Computed values

When Si3C2Ge (P3m1) is calculated with LDA, the average volume per atom is 12.7 A^3/atom.

When InGa3Te4 (P3m1) (+0.8% biaxial strain in the (0001) plane) is calculated with PET-OMAD-S+D3(BJ) (machine-learned potential), the average volume per atom is 29.3 A^3/atom.

We ran PBEsol on SnSiO4 (C2) and found that its average volume per atom is 18.1 A^3/atom.

We ran PET-MAD-S 1.6 (machine-learned potential) on eta2-AlCu and found that its average volume per atom is 13.7 A^3/atom. In experiments on it, the volume is 14.03 Å³/atom (diffraction).

When L12 Pd3Pt is calculated with PET-OMAD-S (machine-learned potential), the average volume per atom is 14.6 A^3/atom.

We ran PBEsol on LiAgTaNbO6 (R3) and found that its average volume per atom is 11.4 A^3/atom.

We ran PBE+U on Ba2CrP2O9 (P2_1/m) and found that its average volume per atom is 14.5 A^3/atom.

We ran PBEsol on tetragonal perovskite BaTiO3 (+2% biaxial strain in the (001) plane) and found that its average volume per atom is 12.9 A^3/atom. Experiment gives unstrained BaTiO3 (P4mm) a volume of 12.86 Å³/atom (diffraction).

We ran PET-OMat-S+D3(BJ) (machine-learned potential) on TaNb3P4 (C2) and found that its average volume per atom is 15.6 A^3/atom.

When YAlO3 (R-3) (at 2 GPa) is calculated with PET-OMat-S (machine-learned potential), the average volume per atom is 11.4 A^3/atom. Experimentally, YAlO3 (P63/mmc) at ambient pressure has a volume of 12.34 Å³/atom (diffraction).

When V2PAsS6 (Cm) is calculated with PBE+D3(BJ), the average volume per atom is 19.4 A^3/atom.

We ran PET-MAD-S 1.6 (machine-learned potential) on Cd2Zn3S4Se (R3m) and found that its average volume per atom is 22.4 A^3/atom.

When RuNi3Sn4 (R3) is calculated with LDA, the average volume per atom is 15.6 A^3/atom.

We ran RPBE+D3 on B3 AlSb and found that its average volume per atom is 29.6 A^3/atom. In the lab, AlSb (F-43m) shows a volume of 28.86 Å³/atom (diffraction).

When TaSiC2 (R3m) is calculated with PET-OMAD-S (machine-learned potential), the average volume per atom is 12.2 A^3/atom.

When Sn3Si4Ge7 (R3m) is calculated with PET-MAD-S 1.6 (machine-learned potential), the average volume per atom is 24.5 A^3/atom.

When In8P5As3 (Pm) is calculated with SevenNet-0+D3(BJ) (machine-learned potential), the average volume per atom is 26.4 A^3/atom.

When VSi2 (I4/mmm) is calculated with vdW-DF-cx, the average volume per atom is 12.8 A^3/atom. As measured, VSi2 (P6422) has a volume of 12.82 Å³/atom (diffraction).

When Pt4SiGe3 (Pm) (+3% biaxial strain in the (100) plane) is calculated with optB88-vdW, the average volume per atom is 17.4 A^3/atom.

When HfTiVN3 (C2) is calculated with PBE, the average volume per atom is 10.2 A^3/atom.

When ThCr2Si2-type BaPd2As2 (I4/mmm) is calculated with PBE, the average volume per atom is 21.9 A^3/atom.

When W6Ir5Pt (Pmm2) (at 2.5 GPa) is calculated with PBEsol, the average volume per atom is 14.7 A^3/atom.

When TiNb2V3Co6 (P63mc) is calculated with PBE, the average volume per atom is 13.1 A^3/atom.

When Na3Li2F5 (R-3m) is calculated with revPBE+D3(BJ), the average volume per atom is 10.8 A^3/atom.

When Li2PdSb (F-43m) is calculated with PET-MAD-S 1.6 (machine-learned potential), the average volume per atom is 15.9 A^3/atom.

When PtCuAl4 (Cmmm) is calculated with PBE, the average volume per atom is 17.2 A^3/atom.

We ran PBEsol on ScGaN2 (R-3m) (+1.5% uniaxial strain along [11-20]) and found that its average volume per atom is 10.4 A^3/atom.

We ran SevenNet-0 (machine-learned potential) on HfZrO4 (P-4m2) (+2.4% uniaxial strain along [001]) and found that its average volume per atom is 11.7 A^3/atom.

We ran PBE on NbWV2O8 (P2/m) (+2% uniaxial strain along [100]) and found that its average volume per atom is 11.1 A^3/atom.

We ran LDA on Heusler TiFe2Sn (Fm-3m) (-1.5% biaxial strain in the (001) plane) and found that its average volume per atom is 12.8 A^3/atom. Experiment gives unstrained TiFe2Sn (Fm-3m) a volume of 14.01 Å³/atom (diffraction).

We ran PET-OMat-S (machine-learned potential) on Cs2Ge2Cl3Br3 (Cm) (at 1 GPa) and found that its average volume per atom is 33.5 A^3/atom.

When Hg3STe2 (I-4m2) is calculated with PBE, the average volume per atom is 33.4 A^3/atom.